Calculated properties

Ru2P2S (space group #12) by r2SCAN+rVV10 (remark: the magnetic order is undecided) => magnetic moment 0.04 μB/atom
hexagonal Sc3In (space group #194) by r2SCAN meta-GGA => magnetic moment 0.47 μB/atom [lab value: net moment = 0.0338 μB/atom (extrapolated to 0 K, by magnetisation measurements)]
MnSi2B2O8 (space group #150) by r2SCAN+U (remark: the magnetic order is undecided) => magnetic moment 0.00 μB/atom
Ce2CoSe4 (space group #7) by r2SCAN meta-GGA => magnetic moment 0.00 μB/atom
CdNiO2 (space group #166) by r2SCAN meta-GGA => magnetic moment 0.00 μB/atom
Cu3O4 (space group #58) by r2SCAN meta-GGA => magnetic moment 0.14 μB/atom
MgPdTe (space group P-43m) by r2SCAN+rVV10 => magnetic moment 0.00 μB/atom
Fe2MnGa (space group #123) by r2SCAN meta-GGA => magnetic moment 2.04 μB/atom
Ti2MoTe4 (space group #12) by r2SCAN meta-GGA => magnetic moment 0.00 μB/atom
B2O3 (space group #9) by r2SCAN meta-GGA => magnetic moment 0.00 μB/atom
Ba2ZnZrS5 (space group #26) by r2SCAN meta-GGA => magnetic moment 0.00 μB/atom
TaCoSi2 (space group #58) by r2SCAN meta-GGA (remark: the magnetic order is undecided) => magnetic moment 0.09 μB/atom
FeIr2Cu (space group #166) by r2SCAN meta-GGA => magnetic moment 0.00 μB/atom
Ce2MnN3 (space group #71) by r2SCAN meta-GGA => magnetic moment 0.00 μB/atom
ZnBeTe2 (space group I-42d) by r2SCAN+rVV10 => magnetic moment 0.00 μB/atom
Ag11Mg11Fe3AlO3F39 (space group #146) by r2SCAN meta-GGA => magnetic moment 0.00 μB/atom
CoRuWTe6 (space group #4) by r2SCAN+rVV10 (remark: the magnetic order is undecided) => magnetic moment 0.00 μB/atom
In2NbO3 (space group #191) by r2SCAN meta-GGA => magnetic moment 0.00 μB/atom
Cu2Mg3ZnO6 (space group #12) by r2SCAN meta-GGA => magnetic moment 0.00 μB/atom
YMoSbO7 (space group #13) by r2SCAN+rVV10 => magnetic moment 0.00 μB/atom
Cr2ReO5 (space group #15) by r2SCANh => magnetic moment 0.00 μB/atom
MgZn2O3 (space group Cmc21) by r2SCAN meta-GGA => magnetic moment 0.00 μB/atom
RbK5Si6B18 (space group #164) by r2SCAN meta-GGA => magnetic moment 0.00 μB/atom
Cs24Al2Si2Sb6P6Te (space group #147) by r2SCAN meta-GGA => magnetic moment 0.00 μB/atom
TcSi3 (space group #15) by r2SCAN meta-GGA => magnetic moment 0.00 μB/atom
Hf2Zr2CrFeAl6 (space group #164) by r2SCAN meta-GGA => magnetic moment 0.09 μB/atom
BaLaCu2O4 (space group #65) by HSE06 hybrid DFT => magnetic moment 0.00 μB/atom
SrSi2B2O8 (space group #62) by r2SCAN meta-GGA => magnetic moment 0.00 μB/atom
Ag2AlSn3Ge3 (space group Cmcm) by r2SCAN meta-GGA => magnetic moment 0.00 μB/atom
Mn2CoSi3 (space group P3) by r2SCAN meta-GGA => magnetic moment 0.67 μB/atom
Ca2Bi2(AsO4)(PO4)2Cl (space group #1) by r2SCAN meta-GGA => magnetic moment 0.00 μB/atom
W3O5 (space group #58) by HSE06 hybrid DFT => magnetic moment 0.00 μB/atom